DFT results

## LaTl<sub>2</sub>Br<sub>5</sub> (space group Pnma)
r2SCAN meta-GGA results
ΔH<sub>f</sub>: -1.7 eV/atom

## ordered Hf<sub>0.5</sub>Ti<sub>0.5</sub>O<sub>2</sub> (space group P2/c)
r2SCAN+U results
ΔH<sub>f</sub>: -3.6 eV/atom
measured: HfTiO4 (orthorhombic alpha-PbO2 type, disordered, Pbcn): formation enthalpy = -2034 kJ/mol (powder, 298 K, oxide-melt solution calorimetry with tabulated oxide enthalpies)

## U2PN2 (space group P-3m1)
r2SCAN meta-GGA results
ΔH<sub>f</sub>: -1.6 eV/atom

## Na<sub>2</sub>B<sub>2</sub>Se<sub>7</sub> (space group C2/c)
r2SCAN meta-GGA results
ΔH<sub>f</sub>: -0.5 eV/atom

## Fe<sub>4</sub>YGe<sub>2</sub> (space group Pnnm), spin-unpolarized
r2SCAN meta-GGA results
ΔH<sub>f</sub>: 0.1 eV/atom

## InY<sub>3</sub>N<sub>2</sub> (space group P6<sub>3</sub>/mmc)
r2SCAN meta-GGA results
ΔH<sub>f</sub>: -1.5 eV/atom

## ordered Mg<sub>0.25</sub>Zn<sub>0.75</sub>Te (space group I-42m)
r2SCAN+rVV10 results
ΔH<sub>f</sub>: -0.6 eV/atom

## Al<sub>2</sub>PtLi (space group Fm-3m)
r2SCAN meta-GGA results
ΔH<sub>f</sub>: -0.9 eV/atom

## CdZnS2 (space group P-4m2)
HSE06 hybrid DFT results
ΔH<sub>f</sub>: -0.9 eV/atom

## CrFeMgO<sub>4</sub> (space group Imma)
r2SCAN+U results
ΔH<sub>f</sub>: -2.3 eV/atom

## MgMnTe2 (space group P-4m2)
r2SCAN+rVV10 results
ΔH<sub>f</sub>: -0.8 eV/atom

## AlCd<sub>2</sub>CuTe<sub>4</sub> (space group I-42m)
r2SCAN+rVV10 results
ΔH<sub>f</sub>: -0.4 eV/atom

## CaPt4Ge2 (space group P42/mnm)
r2SCAN meta-GGA results
ΔH<sub>f</sub>: -0.7 eV/atom

## ordered Mg<sub>0.2</sub>Hg<sub>0.4</sub>Cd<sub>0.4</sub>Te (space group I-4m2)
r2SCAN+rVV10 results
ΔH<sub>f</sub>: -0.5 eV/atom

## theta-Al2O3 (space group C2/m)
r2SCAN meta-GGA results
ΔH<sub>f</sub>: -3.3 eV/atom
measured: Al2O3 (phase not stated): formation enthalpy = -400 kcal/mol (approximate value)

## perovskite TiGdO<sub>3</sub>
r2SCAN+U results
ΔH<sub>f</sub>: -3.5 eV/atom

## wurtzite-derived beryllium silicon nitride
r2SCAN+rVV10 results
ΔH<sub>f</sub>: -1.5 eV/atom

## Zr8Bi (space group I4/mmm)
r2SCAN meta-GGA results
ΔH<sub>f</sub>: -0.1 eV/atom

## RhNi<sub>2</sub> (space group I4/mmm)
r2SCAN meta-GGA results
ΔH<sub>f</sub>: 0.0 eV/atom

## wolframite-type NiMoO4 (space group P2/c)
r2SCAN+U results
ΔH<sub>f</sub>: -1.7 eV/atom
measured: NiMoO4 (C2/m): formation enthalpy = -251.3 kcal/mol, or -1.816 eV/atom (298 K)

## Fe<sub>5</sub>Sb<sub>4</sub> (space group Imm2)
r2SCAN meta-GGA results
ΔH<sub>f</sub>: 0.1 eV/atom

## SiClF3 (space group P21)
r2SCAN+rVV10 results
ΔH<sub>f</sub>: -2.9 eV/atom

## LiSiON (space group Pca2<sub>1</sub>)
r2SCAN meta-GGA results
ΔH<sub>f</sub>: -2.0 eV/atom

## Hg<sub>2</sub>GeSe<sub>4</sub> (space group I-4)
r2SCAN+rVV10 results
ΔH<sub>f</sub>: -0.3 eV/atom